Calculated properties

Crystal & Symmetry & System & experimental value & Functional & Minimum direct G0W0 band gap (r2SCAN starting point) [eV] & Direct QP gap minus fundamental QP gap (G_0W_0 from r2SCAN) [eV] \\
\hline
Na2PtH4 & I4/mmm, tetragonal & start: r²SCAN & - & G0W0@r2SCAN & 4.47 & 0.02 \\
SiBPO6 & P212121 & start: r²SCAN & - & G0W0@r2SCAN & 10.54 & 0.00 \\
Rb2SiI6 & Fm-3m, cubic & start: r²SCAN & - & G0W0@r2SCAN & 1.63 & 0.00 \\
B2 potassium chloride & Pm-3m, cubic & - & KCl (Fm-3m): band gap = 8.5 eV & G0W0@r2SCAN & 8.55 & 0.25 \\